Simulation summary

Y5AlTe4 [C2/m] was studied in r2SCAN, where its density equals 5.57 g/cm³, its energy above competing phases equals 23 meV/atom, its cohesive energy equals 4.67 eV/atom and its states at Fermi level equals 0.38 per eV per atom.

A (211) slab of Cs2CuPdCl5 [P4/mmm] was studied in r2SCAN (remark: perhaps lowered by a distortion), where its surface energy equals 0.15 J/m2.

CaHf2ZrN4 [P2_1/m] was studied in r2SCAN, where its net magnetic moment equals 0.00 μB/atom.

monoclinic Y2O3 [C2/m] was studied in HSE06, where its calculated least direct gap equals 5.84 eV, its calculated band gap with spin-orbit coupling equals 5.62 eV, its density equals 5.49 g/cm³ and its energy above competing phases equals 48 meV/atom. When it is measured, the density is 5.43 g/cm³ (monoclinic). When Y2O3 (Ia-3) is measured, the optical gap is 5.61 eV (polycrystal, Tauc analysis of the UV absorption edge) and the band gap is 5.8 eV.

A (010) slab of alpha-Bi2O3 [P2_1/c] (slab: large) was studied in the study of adsorption in HSE06+D4 (starting from r²SCAN's structures), where its adsorption energy of OH by HSE06+D4 equals 1.85 eV.

Within r2SCAN, a (1-14) slab of Mg9In14GeS32 [P1] is found to have a surface energy of 0.58 J/m2.

Within r2SCAN, a (0001) slab of BaO [P6_3/mmc] is found to have a surface energy of 0.33 J/m2.

Within r²SCAN+rVV10, BaAc7Sb5Te2Se [R3m] is found to have a density of 7.28 g/cm³, an energy above competing phases of 7 meV/atom, a cohesive energy of 4.89 eV/atom and a states at Fermi level of 0.30 per eV per atom.

Within HSE06, FrLi3Al8Sb4Te8 [P1] is found to have a calculated band gap of 1.72 eV.

Within r2SCAN, Pd3Cu [P-3m1] (remark: the magnetic order is undecided) is found to have a net magnetic moment of 0.11 μB/atom.

KSr4GaAs2Te3 [P2_1/c] was studied in r²SCAN+rVV10, where its density equals 4.38 g/cm³ and its cohesive energy equals 3.75 eV/atom.

Within r²SCAN+rVV10, Cs5La12Ga18Ge10 [Pmm2] (remark: the magnetic order is undecided) is found to have a largest atomic moment of 0.05 μB, a magnetisation of 0.01 T and a size of the spin polarisation at Fermi level of 10 %.